Computed values

Calculations on Ba2CuO2Br (R-3m) with hybrid DFT (HSE06) yield a calculated direct gap Eg,dir of 3.885 eV.

With CAM-B3LYP, we obtain for Al4BP5 (I-4m2) a calculated direct gap Eg,dir of 4.676 eV.

With evGW0@r2SCAN, we obtain for ordered Cs0.5Li0.5I (P4/nmm) (+1.5% uniaxial strain along [001]) a calculated direct gap Eg,dir of 6.309 eV.

Calculations on ordered Ba0.25Sr0.75O (Pm-3m) (-1% biaxial strain in the (001) plane) with LDA+SOC yield a calculated direct gap Eg,dir of 1.887 eV.

With evGW0@r2SCAN, we obtain for AgInTe2 (silver indium ditelluride) (I-42m) (+1% biaxial strain in the (110) plane, other dimensions held) a calculated direct gap Eg,dir of 1.921 eV. As measured, unstrained AgInTe2 (I-42d) has a smallest direct gap of 1.12 eV (300 K, absorption).

Calculations on ordered In0.2Ga0.4Al0.4Sb (I-4m2) with TASK yield a calculated direct gap Eg,dir of 1.062 eV.

Calculations on InAl5P6 (indium aluminum phosphide) (P3m1) with TPSSh yield a calculated direct gap Eg,dir of 2.481 eV.

With hybrid DFT (HSE06), we obtain for Cs2TeF4Cl2 (I4/mmm) a calculated direct gap Eg,dir of 4.093 eV.

Calculations on GaSe (Pnnm) with r2SCAN50 yield a calculated direct gap Eg,dir of 4.522 eV. In the lab, GaSe (phase not stated) shows a smallest direct gap of 2.02 eV (single crystal, 298 K).

Calculations on ordered AlP0.6As0.4 (C2) with r2SCAN+rVV10 yield a calculated direct gap Eg,dir of 2.190 eV.

Calculations on HfV2O4 (hafnium vanadium oxide) (I4_1/amd) with HSE03 yield a calculated direct gap Eg,dir of 3.187 eV and a highest spin magnetic moment among all atomic sites of 2.241 μ_B.

Calculations on BaCdBO3F (P-6) with r2SCAN0 yield a calculated direct gap Eg,dir of 6.228 eV.

Calculations on FrAlTe2 (francium aluminum telluride) (P6_3/mmc) with mBEEF yield a calculated direct gap Eg,dir of 1.483 eV.

With HSEsol, we obtain for ordered Sn0.1Ge0.3Si0.6 (Imm2) a calculated direct gap Eg,dir of 0.580 eV.

Calculations on ordered Sn0.5Si0.5HfO4 (Cmmm) (on the lattice of SnGe2SiO8) with DFT (r2SCAN) yield a calculated direct gap Eg,dir of 3.077 eV.

With DFT (LDA), we obtain for K2HgTe2 (I4/mmm) a calculated direct gap Eg,dir of 1.380 eV.

Calculations on CsRbOsO2F4 (Cm) (-3% biaxial strain in the (001) plane) with optB88-vdW yield a calculated direct gap Eg,dir of 1.260 eV.

With hybrid DFT (HSE06), we obtain for KLaSi2O6 (Fm-3m) a calculated direct gap Eg,dir of 4.836 eV.

With hybrid DFT (HSE06), we obtain for HfNb3O6 (hafnium niobium oxide) (R-3) a calculated direct gap Eg,dir of 2.265 eV.

With WC, we obtain for Ca2AgInTe4 (I-42m) a calculated direct gap Eg,dir of 1.208 eV.

With HSE06+D3(BJ), we obtain for ordered NbOI0.5Br1.5 (P1) (+2% uniaxial strain along [010]) a calculated direct gap Eg,dir of 1.920 eV, an elastic strain energy of 2.978 meV/atom and a tension-positive uniaxial stress of 2.075 GPa.

With DSH, we obtain for ordered ZnS0.5Te0.5 (R3m) a calculated direct gap Eg,dir of 1.704 eV.

Calculations on LiHg2BSe4 (I-4) with PBE0 yield a calculated direct gap Eg,dir of 2.281 eV.

With hybrid DFT (HSE06), we obtain for Na2LaO6I (R-3) a calculated direct gap Eg,dir of 4.629 eV.

Calculations on CsPbBr3 (caesium lead bromide) (R-3c) (-1.5% biaxial strain in the (0001) plane) with DFT (PBEsol) yield a calculated direct gap Eg,dir of 1.712 eV.

Calculations on ordered In0.5Al0.5MoO4 (P-3m1) with hybrid DFT (HSE06) yield a calculated direct gap Eg,dir of 4.188 eV.

With MS1, we obtain for ordered Sn0.5Ge0.5O (P4mm) (-4.5% biaxial strain in the (001) plane) a calculated direct gap Eg,dir of 2.120 eV.

Calculations on ordered In0.5Ga0.5N (P3m1) (at 3 GPa) with hybrid DFT (HSE06) yield a calculated direct gap Eg,dir of 1.548 eV. In the lab, In0.5Ga0.5N (alloy, wurtzite, P63mc) shows a band gap of 1.75 eV (film, 295 K, optical absorption).

With rev-vdW-DF2, we obtain for alpha-mercury(II) sulfide (+2% biaxial strain in the (0001) plane) (remark: doubtful: two programs disagree under rev-vdW-DF2) a calculated direct gap Eg,dir of 1.459 eV. Experiment gives unstrained HgS (hexagonal, P3121) a band gap of 2.0 eV (300 K).

With hybrid DFT (HSE06), we obtain for La3TaO7 (Cmcm) (on the lattice of Y3TaO7) a calculated direct gap Eg,dir of 5.438 eV. When unstrained La3TaO7 (orthorhombic weberite, Cmcm) is measured, the band gap is 4.6 eV.

With DFT (LDA), we obtain for Cs2O8IBr (I-4m2) (+1.5% biaxial strain in the (001) plane, other dimensions held) a calculated direct gap Eg,dir of 2.639 eV.

Calculations on ordered In0.75Ga0.25Se0.75S0.25 (R3m) (at 3 GPa) with HSE06+D3(BJ) yield a calculated direct gap Eg,dir of 1.367 eV.